Computed values

We ran r2SCAN+rVV10 on vacancy-ordered double perovskite dipotassium hexachloropalladate [#225] and found that its volume per atom is 24.8 Å³ per atom. When K2PdCl6 (Fm-3m) is measured, the volume is 24.86 Å³/atom (diffraction).
When cubic PmAu4Zn [#216] is calculated with r²SCAN, the mass density is 13.87 g cm⁻³, the signed distance to the hull of all other phases (positive above) is 180 meV per atom and the electronic density of states at the Fermi level N(EF) is 0.65 per eV per atom.
We ran r2SCAN+U on monoclinic AgNiPdF5 [#6] and found that its E_f is -1.61 eV per atom.
When γ-trisilicon tetranitride [#227] is calculated with PBE, the net spin moment is 0.00 μB/atom.